According to HSE06, substitutional C on the Ge site (CGe) (site 2 of 7) in Sn$_{2}$Si$_{5}$Ge$_{7}$ [P1] (site fraction 1/14) has a theoretical maximum bandgap in the neighbourhood of the Fermi energy of 0.802 eV and a theoretical gap between the highest occupied and lowest unoccupied levels of 0.802 eV.
At the HSE06 level, neutral antisite Zr on the Mn sublattice (ZrMn) in ZrMnNa$_{2}$Se$_{4}$ [P2/m] (32-atom supercell) (remark: not the ground state) shows a theoretical maximum bandgap in the neighbourhood of the Fermi energy of 0.874 eV, a theoretical gap between the highest occupied and lowest unoccupied levels of 0.000 eV, a total magnetization of the cell of 15 Bohr magnetons and a maximum spin magnetic moment on a single atom of 4.513 Bohr magnetons.
At the SCAN+rVV10 level, a neutral Sb vacancy in Ba2LuSbO6 [Fm-3m] (40-atom cell) shows a theoretical maximum bandgap in the neighbourhood of the Fermi energy of 2.572 eV and a theoretical gap between the highest occupied and lowest unoccupied levels of 0.000 eV.
According to HSE06+D3(BJ), ReVW$_{2}$S$_{8}$ [Pmm2] has a theoretical maximum bandgap in the neighbourhood of the Fermi energy of 0.939 eV and a theoretical gap between the highest occupied and lowest unoccupied levels of 0.939 eV.
According to r²SCAN+rVV10, AlCrLa$_{3}$S$_{7}$ [P6$_{3}$] has a theoretical maximum bandgap in the neighbourhood of the Fermi energy of 0.679 eV.
At the HSE06 level, substitutional Si on the As site (SiAs) (site 1 of 2) in Al$_{2}$Ga$_{2}$As$_{3}$Sb [Cmm2] (site fraction 1/12) shows a theoretical maximum bandgap in the neighbourhood of the Fermi energy of 1.009 eV and a theoretical gap between the highest occupied and lowest unoccupied levels of 0.000 eV.
According to HSE06, substitutional Lu on the Hf site (LuHf) in HfSi$_{2}$C$_{3}$ [Imm2] (site fraction 1/9) has a theoretical maximum bandgap in the neighbourhood of the Fermi energy of 0.466 eV, a theoretical gap between the highest occupied and lowest unoccupied levels of 0.335 eV, a total magnetization of the cell of 1 Bohr magnetons and a maximum spin magnetic moment on a single atom of 0.214 Bohr magnetons.
According to PBE0-1/3, Zn substituting for Cr in Mg2InCr3S8 [R-3m] (1 in 6) (remark: not the ground state) has a theoretical maximum bandgap in the neighbourhood of the Fermi energy of 2.092 eV, a total magnetization of the cell of 14 Bohr magnetons and a maximum spin magnetic moment on a single atom of 3.017 Bohr magnetons.
At the HSE06 level, substitutional Si on the P site (SiP) in NiPSe$_{3}$ [C2/m] (site fraction 1/6) (remark: not the ground state) shows a theoretical maximum bandgap in the neighbourhood of the Fermi energy of 1.285 eV, a theoretical gap between the highest occupied and lowest unoccupied levels of 0.000 eV, a total magnetization of the cell of 11 Bohr magnetons and a maximum spin magnetic moment on a single atom of 1.464 Bohr magnetons. Experimentally, undoped NiPSe3 (C2/m) has an optical gap of 1.2 eV.
At the r2SCAN level, substitutional Cs on the Ba site (CsBa) (8-fold site) in IrBa$_{4}$O$_{6}$ [R$\bar{3}$c] (site fraction 1/16) shows a theoretical maximum bandgap in the neighbourhood of the Fermi energy of 1.414 eV and a theoretical gap between the highest occupied and lowest unoccupied levels of 0.000 eV.
According to HSE06, substitutional S on the O site (SO) (site 6 of 6) in SnTi$_{2}$Pb$_{3}$O$_{9}$ [Pmm2] (site fraction 1/18) has a theoretical maximum bandgap in the neighbourhood of the Fermi energy of 2.392 eV and a theoretical gap between the highest occupied and lowest unoccupied levels of 2.392 eV.
At the HISS level, Hf3ZrS6Se2 [P3m1] shows a theoretical maximum bandgap in the neighbourhood of the Fermi energy of 1.558 eV and a theoretical gap between the highest occupied and lowest unoccupied levels of 1.558 eV.
According to SCAN, neutral antisite Te on the Rh sublattice (TeRh) in RhKTe$_{2}$ [R$\bar{3}$m] (28-atom supercell) has a theoretical maximum bandgap in the neighbourhood of the Fermi energy of 0.720 eV and a theoretical gap between the highest occupied and lowest unoccupied levels of 0.000 eV.
According to PBEsol, substitutional P on the N site (PN) (6-fold site) in TiCaN$_{2}$ [Pmmn] (site fraction 1/16) has a theoretical maximum bandgap in the neighbourhood of the Fermi energy of 0.399 eV and a theoretical gap between the highest occupied and lowest unoccupied levels of 0.399 eV.
At the HISS level, substitutional S on the O site (SO) in a sheet of NiO$_{2}$ (site fraction 1/24) shows a theoretical maximum bandgap in the neighbourhood of the Fermi energy of 3.385 eV and a theoretical gap between the highest occupied and lowest unoccupied levels of 3.385 eV.
According to PBEsol, substitutional Pb on the Ag site (PbAg) in wurtz-stannite CdAg$_{2}$SiS$_{4}$ (site fraction 1/8) has a theoretical maximum bandgap in the neighbourhood of the Fermi energy of 1.227 eV and a theoretical gap between the highest occupied and lowest unoccupied levels of 0.000 eV. Experiment gives undoped CdAg2SiS4 (Pmn21) a band gap of 2.56 eV (powder, diffuse reflectance).
At the HISS level, 2H-CuScO$_{2}$ [P6$_{3}$/mmc] shows a theoretical maximum bandgap in the neighbourhood of the Fermi energy of 4.323 eV and a theoretical gap between the highest occupied and lowest unoccupied levels of 4.323 eV. Experiment gives CuScO2 (phase not stated) an optical gap of 3.3 eV.
According to HSE06, modified spinel Mg$_{2}$SiO$_{4}$ has a theoretical maximum bandgap in the neighbourhood of the Fermi energy of 6.654 eV and a theoretical gap between the highest occupied and lowest unoccupied levels of 6.654 eV. As measured, Mg2SiO4 (forsterite, Pnma) has a band gap of 8.8 eV.
At the DD-PBE0 level, IrY$_{6}$O$_{12}$ [R$\bar{3}$] shows a theoretical maximum bandgap in the neighbourhood of the Fermi energy of 2.812 eV, a theoretical gap between the highest occupied and lowest unoccupied levels of 2.210 eV and a maximum spin magnetic moment on a single atom of 1.452 Bohr magnetons.
According to HSE06, a neutral Zr vacancy (site 2 of 2) in Zr3Pd4Sb4 [I-42m] (33-atom cell) has a theoretical maximum bandgap in the neighbourhood of the Fermi energy of 0.290 eV and a theoretical gap between the highest occupied and lowest unoccupied levels of 0.000 eV.
According to PBEsol, substitutional Mn on the vanadium site ($\mathrm{Mn_{V}}$) in α-V$_{2}$O$_{5}$ (6.25% Mn-doped) has a theoretical maximum bandgap in the neighbourhood of the Fermi energy of 1.000 eV and a theoretical gap between the highest occupied and lowest unoccupied levels of 0.309 eV. In the lab, undoped V2O5 (Pmmn) shows a band gap of 2.1 eV.
At the HSE06@PBE level, trigonal K$_{2}$GeF$_{6}$ shows a theoretical maximum bandgap in the neighbourhood of the Fermi energy of 8.542 eV and a theoretical gap between the highest occupied and lowest unoccupied levels of 8.542 eV.
According to r²SCAN0, Cu$_{13}$Ti$_{2}$Sc$_{11}$O$_{26}$ [P1] (distant dopant pair) (remark: doubtful) has a theoretical maximum bandgap in the neighbourhood of the Fermi energy of 3.556 eV.
According to LDA, a neutral F self-interstitial ($\mathrm{F_{i}}$) in IrK$_{2}$F$_{6}$ [P$\bar{3}$m1] (27-atom supercell) has a theoretical maximum bandgap in the neighbourhood of the Fermi energy of 1.350 eV and a theoretical gap between the highest occupied and lowest unoccupied levels of 0.000 eV.